formula & symmetry & theory & formation enthalpy [eV atom⁻¹] & measured \\
\hline
HfTa2Ge2 & P4/mbm, no. 127 & PET-MAD-S 1.6 (machine-learned potential) & -0.46 & - \\
ordered HgSe0.125Te0.875 & P-42m, no. 111 & PBEsol & -0.15 & - \\
M'-YTaO4 & P2/c & r2SCAN & -3.60 & formation enthalpy = -2067 kJ/mol, or -3.571 eV/atom (M' monoclinic, powder, 298 K, oxide melt solution calorimetry with literature oxide enthalpies) \\
In3Ga2AsSb4 & Cm & PBEsol & -0.11 & - \\